Simulation summary

8H-SiC [P63mc], -3% uniaxial strain along [0001] | r2SCAN+D3(BJ) | hole effective mass (harmonic mean over directions): 0.512 m_0 | strain energy per atom: 17.21 meV atom⁻¹ | tension-positive uniaxial stress: -18.18 GPa; vs measured: unstrained SiC (α, P63mc): hole mass = 1 m_e (weighted average)
HoNi6In6 [P6/mmm] | DFT (PBE) | volume: 16.8 Å³/atom
PF4Cl [P4/nmm] | DFT (LDA) (remark: doubtful) | hole effective mass (harmonic mean over directions): 2.854 m_0
MoFeB8 [C2/m] | TPSS | D(E) averaged from about 0.2 eV below to about 0.2 eV above EF: 0.094 states/eV per atom
Li4RhH4 [I4/m] | DFT (PBEsol) (remark: doubtful) | length of lattice vector c: 4.073 Å; vs measured: c = 4.09 Å (single crystal, single-crystal X-ray precession photographs)
PtFe [Pm-3m] | DFT (PBE) (remark: not the ground state) | D(E) averaged from about 0.2 eV below to about 0.2 eV above EF: 1.358 states/eV per atom | average electron speed at the Fermi level: 3.160 10⁵ m/s | spin polarization near EF: -79.73 % | maximum local spin moment: 3.031 Bohr magnetons; vs measured: PtFe (P4/mmm): ordered moment = 2.8 μB (for Fe)
Cs2Ag2TiSe4 [P4_2/mcm], on the lattice of Cs2Ag2TiS4 | DFT (PBEsol) | electron effective mass m*: 0.80 m_0
delafossite CuRhO2 [R-3m], +0.75% shear strain between [0001] and [1-100] | DFT (r2SCAN) | theoretical band gap Eg: 1.01 eV; vs measured: CuRhO2 (R-3m): optical gap = 1.9 eV (roughly, at an unstated temperature, by diffuse reflectance, on a powder)
Ni2GeSi [Pmm2], +1.5% uniaxial strain along [100] | DFT (PBEsol) | D(E) averaged from about 0.4 eV below to about 0.4 eV above EF: 0.294 states/eV per atom | strain energy per atom: 0.432 meV atom⁻¹ | tension-positive uniaxial stress: 0.606 GPa
InGa3Se4 [Cm] | optB88-vdW | electron effective mass m*: 0.10 m_0
HgZnBiBr [P3m1] | DFT (LDA) | D(E) averaged from about 0.2 eV below to about 0.2 eV above EF: 0.193 states/eV per atom | average electron speed at the Fermi level: 4.470 10⁵ m/s
Au2ClBr [R-3m] | revPBE | D(E) averaged from about 0.2 eV below to about 0.2 eV above EF: 0.299 states/eV per atom | average electron speed at the Fermi level: 4.066 10⁵ m/s
Ge8SSe7 [Cm], +0.8% biaxial strain in the (001) plane | optB88-vdW | electron effective mass m*: 0.24 m_0
Sc6InN7 [C2/m] | r2SCAN+rVV10 | electron effective mass m*: 0.36 m_0
TaNbSb2 [Imm2], +0.8% biaxial strain in the (100) plane | DFT (PBEsol) | cell length a: 3.642 Å | lattice constant b: 3.735 Å | length of lattice vector c: 12.19 Å | ρ_calc: 10.37 g/cc | average distance from each atom to its closest neighbor: 2.773 Å | minimum distance from Nb to its nearest neighbors: 2.768 Å
L10 NiZn, -0.5% uniaxial strain along [110] | DFT (r2SCAN) | theoretical band gap Eg: 0.00 eV
LaMnAg2 [P4/mmm] | PET-OMat-S (machine-learned potential) | incompressibility: 59 GPa
tetragonal rutile SnO2 | DFT (PBEsol) (remark: without LO-TO splitting) | highest Γ-point phonon frequency: 737 cm⁻¹; vs measured: highest zone-centre phonon = 782 cm⁻¹ (rutile, single crystal, B2g, Raman active)
Ga3P2As [Cc] | PET-OMat-S (machine-learned potential) | E_form: -0.39 eV/atom
Rb4KNaAu2O2 [P4/mmm], -1.5% biaxial strain in the (001) plane | DFT (PBEsol) (remark: doubtful: the gap is so narrow that the bands may be inverted) | hole effective mass (harmonic mean over directions): 1.366 m_0
Mn5FeSn2 [Amm2] | DFT (PBE) | D(E) averaged from about 0.2 eV below to about 0.2 eV above EF: 0.842 states/eV per atom | spin polarization near EF: 6.20 % | maximum local spin moment: 1.784 Bohr magnetons
MgZn2O3 [P3m1], -3% biaxial strain in the (0001) plane | HSE06@PBE | theoretical lowest direct bandgap: 3.087 eV; vs measured: MgZn2O3 (alloy, P63mc): band gap = 3.99 eV (film, optical transmission)
NaTlSe2 [I-4m2] | DFT (r2SCAN) | D(E) averaged from about 0.2 eV below to about 0.2 eV above EF: 0.372 states/eV per atom
Ba2O3 [I4_1md] | MACE-MPA-0 (machine-learned potential) | elastic stiffness c44: 8.22 GPa | Poisson's ratio (Voigt–Reuss–Hill average): 0.367 | polycrystalline longitudinal sound velocity: 3.811 km/s | aggregate shear-wave velocity VS: 1.749 km/s | θD from the mean sound velocity: 217.8 K
NiO8ICl [R3] | hybrid DFT (HSE06) | net spin moment: 0.18 μB per atom
GaScAl2O6 [R3], -1.5% biaxial strain in the (0001) plane | DFT (LDA) | electron effective mass m*: 0.46 m_0
CdSe, sheet | DFT (PBEsol) | conduction band minimum below the vacuum level: 4.68 eV
PbTi2ZrS6 [P4/mmm] | DFT (PBEsol) (remark: doubtful) | D(E) averaged from about 0.2 eV below to about 0.2 eV above EF: 0.640 states/eV per atom
GaSc3N4 [P-43m] | DFT (PBE) | lowest Γ-point phonon frequency excluding acoustic modes (imaginary reported as negative): 200.9 cm⁻¹
NiAs-type RhTe, on the lattice of RhBi | DFT (PBEsol) | ρλ perpendicular to the c-axis: 10.72 10⁻¹⁶ Ω m² | (ρλ)_c: 7.785 10⁻¹⁶ Ω m²
Ge3Si5 [Amm2], +4.5% biaxial strain in the (001) plane | Tersoff (force field) (remark: without LO-TO splitting) | highest Γ-point phonon frequency: 471 cm⁻¹
LiTaO3 [Cmcm] | DFT (PBE) | E_form: -2.57 eV/atom; vs measured: LiTaO3 (rhombohedral, R3c): formation enthalpy = -1416 kJ/mol, or -2.935 eV/atom (powder, 298 K, oxide melt solution calorimetry with thermochemical cycle)